Q: What does r2SCAN give for Li2PbGeS4 (P-421m)?
A: The mass density is 3.922 g/cm^3, the mean nearest-neighbour (NN) spacing is 2.418 Å, the lattice constant a is 5.823 Å and the c lattice constant is 10.54 Å.
In experiments on Li2PbGeS4 (tetragonal, I-42m), the density is 4.244 g/cm³ (173 K, calculated from X-ray cell).

Task: estimate the MACE-MPA-0 (machine-learned potential) result for trigonal Hg₂SeTe (P3m1, trigonal).
Answer: cell volume per atom 34.1 Å³/atom

Q: What does LDA give for trigonal Al₃NiPt (P3m1, trigonal)?
A: The density of electronic states g(E) within roughly 0.2 eV on either side of the Fermi level is 0.207 states/eV per atom.

Task: estimate the rSCAN result for Tl2CO3 (P63/mcm).
Answer: cell volume per atom 16.6 Å³/atom

Q: What does PBE give for orthorhombic Ni₂IrFe (Pmm2, orthorhombic)?
A: The lattice constant a is 3.621 Å, the b lattice parameter is 3.680 Å, the c lattice constant is 7.283 Å, the mass density is 12.51 g/cm^3, the mean nearest-neighbour (NN) spacing is 2.532 Å and the shortest bond length from Ir to its first coordination sphere is 2.562 Å.

Q: What does MACE-MPA-0 (machine-learned potential) give for tetragonal Al₂BiLaO₆ (P4₂/mcm, tetragonal)?
A: The formation energy from the elements is -2.82 eV atom⁻¹.

Q: What does PBE0 give for orthorhombic Hf₂ScKO₆ (Amm2, orthorhombic)?
A: The calculated lowest direct band-gap energy E_dir is 6.258 eV.

Q: What does PBE+D3(BJ) give for ZrSn3S4Se4 (P3m1) (+1.2% biaxial strain in the (0001) plane) (remark: doubtful: the gap is so narrow that the bands may be inverted)?
A: The conduction-band effective mass is 0.49 m_e.

Task: estimate the PBEsol result for Rb2TeO3 (C2/m) (+2% biaxial strain in the (010) plane, other dimensions held).
Answer: mean nearest-neighbour (NN) spacing 2.213 Å, shortest bond length from O to its first coordination sphere 1.872 Å and maximum distance from O to its first-shell neighbors 1.875 Å

Q: What does r2SCAN give for Li5NbO5 (C2/m)?
A: The calculated lowest direct band-gap energy E_dir is 3.674 eV.

Q: What does PBEsol give for monoclinic lithium thiogallate (Cm, monoclinic)?
A: The mass density is 2.926 g/cm^3 and the mean nearest-neighbour (NN) spacing is 2.262 Å.
When LiGaS2 (Pna21) is measured, the density is 2.94 g/cm³ (calculated X-ray density).

Task: estimate the PBE result for orthorhombic GeSi₃O₈ (Cmmm, orthorhombic).
Answer: harmonic mean of the directional hole effective masses 1.305 m_e

Q: What does MACE-MPA-0 (machine-learned potential) give for monoclinic SnGeSi₆ (Pm, monoclinic)?
A: The cell volume per atom is 22.5 Å³/atom.

Q: What does PET-OMAD-S (machine-learned potential) give for CuAu-ordered GaAlN2 (P-4m2) (at 12 GPa)?
A: The cell volume per atom is 10.3 Å³/atom.

Task: estimate the PBEsol result for trigonal SnSi₄C₅ (P3m1, trigonal).
Answer: formation energy from the elements 0.04 eV atom⁻¹

Q: What does PBE give for rocksalt lead telluride (-1% biaxial strain in the (001) plane)?
A: The cell volume per atom is 34.7 Å³/atom.
Experiment gives unstrained PbTe (Fm-3m) a volume of 33.61 Å³/atom (298 K, diffraction).